* vacancy-ordered double perovskite Rb2WCl6 [Fm-3m, no. 225]: PET-OMAD-S (machine-learned potential) formation energy per atom -1.4 eV per atom [measured: formation enthalpy -1429 kJ/mol (single crystal, 298 K)]
* HfPb5C3Ge3 [P3m1, no. 156]: PBE (remark: doubtful: it includes the strain energy of another functional's geometry) formation energy per atom 1.0 eV per atom
* BNbC2 [P63mc, no. 186]: PBEsol formation energy per atom 0.5 eV per atom
* Ba3LaBi2 [Immm, no. 71]: MACE-MPA-0 (machine-learned potential) formation energy per atom -0.7 eV per atom
* LaAu2 [Imma]: PBE+D3(BJ) (remark: doubtful: it includes the strain energy of another functional's geometry) formation energy per atom -0.8 eV per atom
* SnSi2 [P6/mmm, no. 191]: PBEsol (remark: doubtful: it relaxed to a cell whose proportions differ from the given one's by over 8%) formation energy per atom 0.4 eV per atom
* HgBe3S3Se [P3m1, no. 156]: SCAN (remark: doubtful: it includes the strain energy of another functional's geometry) formation energy per atom -0.8 eV per atom
* GeBi2Te4 [I-4m2, no. 119]: LDA formation energy per atom 0.0 eV per atom [measured: GeBi2Te4 (alloy, R-3m): formation enthalpy -114 kJ/mol, or -0.1688 eV/atom (quantitative DTA)]